First-principles data

| compound | symmetry | system | measured | functional | remark | result |
|---|---|---|---|---|---|---|
| CdI2-type HfSe$_{2}$ | - | +1.6% isotropic strain within the (0001) plane | - | optB88-vdW | - | average volume per atom 26.0 Å3/atom |
| InGaAs2 | P3m1 | -3% biaxial strain in the (10-10) plane | - | PBEsol+D3(BJ) | - | total energy per atom referenced to zero strain 18.05 meV atom⁻¹; average in-plane normal stress (+ tensile, − compressive) -3.969 GPa |
| ordered Ba$_{0.5}$Sr$_{0.5}$TiO$_{3}$ | #160 | -3% (0001) biaxial strain, out-of-plane dimension fixed | - | DFT (PBE) | - | total energy per atom referenced to zero strain 26.27 meV atom⁻¹; average in-plane normal stress (+ tensile, − compressive) -11.65 GPa |
| ordered CsPbCl$_{1.5}$Br$_{1.5}$ | #115 | +2% isotropic strain within the (001) plane | - | DFT (PBEsol) | - | CBM effective mass 0.24 m0 |
| Au$_{2}$Mn | #139 | - | a = 3.369, c = 8.756 Å (tetragonal) | DFT (PBE) | doubtful | unit-cell parameter c 8.760 Å |
| CdLa$_{4}$OS$_{6}$ | #186 | - | - | r2SCAN meta-GGA | - | average volume per atom 22.8 Å3/atom |
| Hf2Zr2N3 | R3m | - | - | PET-OMat-S (machine-learned potential) | - | ΔE$_{f}$ -1.57 eV/atom |
| AgCrSSe | R3m | - | - | PBEsol+U | - | direction-averaged hole mass m$_{h}$ (harmonic mean) 0.457 m0; largest local magnetic moment (spin contribution) 3.173 Bohr magnetons |
| NbWO$_{4}$ | #65 | - | - | rev-vdW-DF2 | - | DOS within ~0.2 eV of E$_{F}$ 0.504 states/eV per atom |
| AlB7P8 | P-6m2 | - | - | rev-vdW-DF2 | - | theoretical VBM–CBM gap 0.64 eV |
| Li$_{3}$SbNi$_{2}$O$_{6}$ | #15 | - | - | LDA+U | doubtful: it includes the strain energy of another functional's geometry | E$_{rel}$ (reference: C2/m ordering, 67% unlike pairs) 99.35 meV atom⁻¹ |
| cubic perovskite ZnCsF$_{3}$ | - | - | - | r2SCAN meta-GGA | without LO-TO splitting | top zone-centre optical mode 298 cm⁻¹ |
| ordered Ba$_{0.5}$Sr$_{0.5}$ZrO$_{3}$ | #123 | - | - | DFT (PBE) | doubtful | direction-averaged hole mass m$_{h}$ (harmonic mean) 1.244 m0 |
| δ-CsPbI3 | Pnma | - | volume 47.46 Å³/atom (295 K, diffraction) | DFT (PBEsol) | - | average volume per atom 43.8 Å3/atom |
| HgTe | F-43m | - | volume 34.01 Å³/atom (diffraction) | SevenNet-0+D3(BJ) (machine-learned potential) | - | average volume per atom 35.3 Å3/atom |
| ordered HfSn$_{0.5}$Si$_{0.5}$O$_{4}$ | #119 | -4.5% (110) biaxial strain, out-of-plane dimension fixed | - | DFT (PBEsol) | - | total energy per atom referenced to zero strain 84.37 meV atom⁻¹; average in-plane normal stress (+ tensile, − compressive) -27.42 GPa |
| Ni$_{6}$GeSi$_{2}$ | #189 | - | - | DFT (PBE) | - | DOS within ~0.2 eV of E$_{F}$ 0.375 states/eV per atom |
| MoW$_{2}$Si$_{6}$ | #21 | -1.6% isotropic strain within the (100) plane | - | r2SCAN meta-GGA | - | unit cell dimension a 4.619 Å; b-axis lattice constant 7.814 Å; unit-cell parameter c 6.494 Å; density 8.958 g/cm^3; average nearest-neighbor distance ⟨d$_{NN}$⟩ 2.527 Å; minimum distance from Mo to its nearest neighbors 2.540 Å |
| ordered Hg$_{0.5}$Zn$_{0.5}$S | #156 | - | - | Stillinger-Weber (force field) | - | average volume per atom 22.3 Å3/atom |
| Li$_{3}$SbO$_{4}$ | #31 | at p = 3 GPa | - | DFT (PBEsol) | - | CBM effective mass 0.51 m0 |
| KAsCO | #160 | - | - | HSE06@PBE | - | theoretical VBM–CBM gap 3.64 eV |
| ordered In$_{0.5}$Al$_{0.5}$P$_{0.5}$Sb$_{0.5}$ | #6 | - | - | DFT-LDA | - | ΔE$_{f}$ -0.19 eV/atom |
| Bi$_{2}$Ba$_{2}$O$_{5}$ | #14 | - | - | DFT (PBE) | - | ΔE$_{f}$ -1.94 eV/atom |
| Ge$_{2}$BiAsTe$_{5}$ | #156 | P3m1 atomic arrangement with 30% mixed pairs | - | rev-vdW-DF2 | - | average volume per atom 29.4 Å3/atom |